When Y₄SnAsS₂ in P2/m is calculated with WC, the DOS within ~0.2 eV of EF is 0.355 states/eV per atom.
We ran rVV10 on SnPbAs₂ in R3m and found that its volume is 27 Å^3/atom.
When CsTlRuF₆ in F4̄3m is calculated with WC, the DOS spin polarization near EF is -100 % and the maximum local spin moment is 1.511 Bohr magnetons.
When ScNiAl₂ in Cmcm (+2.4% uniaxial strain along [100]) is calculated with GGA-PBEsol, the DOS within ~0.2 eV of EF is 0.469 states/eV per atom, the energy relative to the unstrained structure is 3.826 meV atom⁻¹ and the uniaxial stress σ (positive in tension) is 3.311 GPa.
When Sr₃PtAl₂InPb₂ in Amm2 is calculated with LDA (remark: doubtful: it includes the strain energy of another functional's geometry), the formation enthalpy is -0.6 eV/atom.
We ran rVV10 on C₁₂H₃₂N₂O₉ in C2 and found that its formation enthalpy is -0.5 eV/atom.
When CaTeO₃ in P2₁/c (on the lattice of SrTeO3) is calculated with GGA-PBEsol, the theoretical Eg is 3.5 eV.
When Ti₂GaN in P6₃/mmc is calculated with GGA-PBEsol, the DOS within ~0.2 eV of EF is 0.409 states/eV per atom.
When unstrained NbO (Pm-3m) is measured, the band gap is 0 eV (a metal, no gap). We ran r²SCAN on NbO in Pm3̄m (+0.75% uniaxial strain along [111]) and found that its theoretical Eg is 0.0 eV.
We ran r²SCAN on La₂PdCu in P4/mmm and found that its second-order elastic constant C13 is 47.86 GPa, its second-order elastic constant C33 is 89.79 GPa, its second-order elastic constant C44 is 13.30 GPa, its Poisson's ratio (Hill) is 0.379, its polycrystalline longitudinal sound velocity is 3.364 km/s and its isotropic aggregate VS is 1.487 km/s.
When Lu₂SSe₂ in Immm (+2% uniaxial strain along [001]) is calculated with HSE, the theoretical Eg is 1.8 eV.
When LaTiFe₂Ge₂ in P3̄m1 is calculated with RPA@r2SCAN, the formation enthalpy is -0.6 eV/atom.